Simulation summary

rev-vdW-DF2 predicts that galena (lead sulfide) (Fm3̄m, No. 225) has a mean electron effective mass of 0.15 m_e. In experiments on it, the electron mass is 0.1 m_e.
DFT (PBE) gives Hf₂MoSi₄W (Pmm2, No. 25) a density of states within about 0.4 eV of the Fermi level of 0.461 states/eV per atom.
DFT (PBEsol) gives Ti2Zr2SiGe (Amm2) (1 + 1 superlattice) a density of 5.963 g/cm³, a mean distance to the nearest neighbour of 2.632 Å, a lattice constant a of 5.571 Å, a lattice constant b of 3.808 Å, a lattice constant c of 9.948 Å and a mean distance from Ge to its 9 nearest neighbours of 2.754 Å.
SevenNet-l3i5 (machine-learned potential) predicts that ordered Sn₀.₂₅Ge₀.₇₅ (Pmn2₁, No. 31) has a volume of 27 Å³/atom.
PET-OMat-S+D3(BJ) (machine-learned potential) gives BrPZn₂ (P3m1, No. 156) a volume of 23 Å³/atom.
PET-OMat-S (machine-learned potential) gives HfZrNb2N4 (Pmm2) (1 + 1 superlattice) a bulk modulus of 280 GPa.
DFT (PBE) predicts that K2Cd2PSb (P3m1) has a density of 3.496 g/cm³, a mean distance to the nearest neighbour of 2.938 Å, a lattice constant a of 4.682 Å, a lattice constant c of 11.40 Å and a mean distance from Cd to its 3 nearest neighbours of 2.725 Å.
DFT (PBE) gives cubic barium stannate a volume of 15 Å³/atom. As measured, it has a volume of 13.87 Å³/atom (diffraction).